* rock-salt ZnO (Fm-3m), -1.6% biaxial strain in the (001) plane: DFT-PBEsol static εr 30.2; vs measured: unstrained ZnO (P63mc): static permittivity 8.8 (longitudinal-mode transducer)
* orthorhombic Ge6 Pb1 Si1 (Amm2), uniaxial ε_[010] = +1.6%, ε⊥ = 0: DFT-PBEsol (remark: doubtful: the k-mesh, or the interpolation on it, may be too coarse) near-Fermi-level density of states (DOS, window half-width ≈ 0.2 eV) 0.084 states/eV per atom
* hexagonal B5 N6 Sc1 (P6̄m2), with the lattice vectors of AlB₅N₆: PBE+D3(BJ) near-Fermi-level density of states (DOS, window half-width ≈ 0.4 eV) 0.095 states/eV per atom
* monoclinic ruthenium platinum nickel germanide Ru₂PtNiGe₄ (Pm), -1% axial strain in the [100] direction: DFT-PBEsol near-Fermi-level density of states (DOS, window half-width ≈ 0.4 eV) 0.439 states/eV per atom, strain energy Es 0.666 meV/atom, stress along the uniaxial loading direction (positive for tension) -1.631 GPa
* MnFePt6 (P4/mmm): AM05 near-Fermi-level density of states (DOS, window half-width ≈ 0.2 eV) 0.840 states/eV per atom, spin polarisation in the vicinity of the Fermi level 2.62 %, largest local magnetic moment (spin contribution) 3.756 μ_B
* Cs2RbBr3 (I4/mmm), on the lattice of Cs2RbCl3: DFT-PBE minimum optical phonon frequency ω_min at the Γ point (imaginary modes negative) 16.02 cm⁻¹, ⟨ε∞⟩ 2.683
* rhombohedral Zn-In compound ZnIn₅ (R32), +1% biaxial (0001) strain at constant perpendicular cell length: DFT-PBEsol (remark: doubtful) strain energy Es 1.280 meV/atom
* palladium telluride PdTe₂, ultrathin sheet, in-plane εxx = εyy = +1%: HSE06@PBE computed E_gap 1.83 eV
* IrMoO5 (Amm2), +3.6% biaxial strain in the (001) plane: DFT-r2SCAN longest O bond length in the first coordination shell 2.068 Å, lattice strain Δd/d0 of the (001) planes -1.385 %
* LaYTa2O8 (P2), +4.5% shear strain between [010] and [100]: vdW-DF-cx computed E_gap 3.88 eV
* WMoSe6 (P4/mmm): PET-MAD-S 1.6 (machine-learned potential) elastic stiffness c44 10.05 GPa
* MgZnO2 (P4/mmm), -1% uniaxial strain along [100]: DFT (LDA) electron effective mass 0.26 m0
* hexagonal Mg-Zr-Hg compound MgZrHg₆ (P6̄m2): PET-OMat-S (machine-learned potential) elastic stiffness c44 14.93 GPa, Hill-averaged Poisson ratio 0.431
* 3R-MoS₂ (R3m), at p = 1 GPa: HSE06@PBE computed E_gap 1.17 eV
* cubic strontium magnesium tungsten oxide Sr₂MgWO₆ (Fm3̄m): DFT-PBE volume per atom 12.8 Å^3/atom
* monoclinic Ge2 Se1 Sn2 Te3 (Cm), uniaxial ε_[001] = +1.5%, ε⊥ = 0: DFT-r2SCAN mean distance to the closest neighbouring atom 2.826 Å, minimum distance from Ge to its nearest neighbors 2.812 Å, longest Ge bond length in the first coordination shell 3.464 Å
* orthorhombic Al1 B3 N2 P2 (Pmm2): optB88-vdW electron effective mass 0.55 m0
* orthorhombic LaScO₃, +4.5% axial strain in the [100] direction: DFT-r2SCAN volume per atom 13.6 Å^3/atom; vs measured: unstrained LaScO3 (Pnma): volume 13.31 Å³/atom (diffraction)
* orthorhombic Al4 N2 P1 Sb1 (Pmm2): DFT-PBEsol volume per atom 16.1 Å^3/atom
* rhombohedral Al2 As1 P1 (R3m): revTPSS computed direct gap Eg,dir 2.240 eV
* ilmenite-type MnNiO₃, +4.5% axial strain in the [11̄00] direction: DFT-r2SCAN (remark: not the ground state) largest local magnetic moment (spin contribution) 3.056 μ_B; vs measured: unstrained MnNiO3 (R-3): ordered moment 2.2 μB (for Mn, neutron diffraction)
* tetragonal Fe-Co-Pt compound FeCoPt₂ (I4̄m2): DFT-r2SCAN magnetic moment 1.47 μ_B/atom
* trigonal yttrium scandium indium nitride YScInN₃ (P3m1), +1.2% [112̄0]/[0001] shear strain: AM05 (remark: doubtful) electron effective mass 0.47 m0
* Ru9Rh (P-6m2), +2.4% biaxial strain in the (0001) plane, other dimensions held: DFT-r2SCAN mean distance to the closest neighbouring atom 2.658 Å, minimum distance from Ru to its nearest neighbors 2.637 Å, longest Ru bond length in the first coordination shell 2.772 Å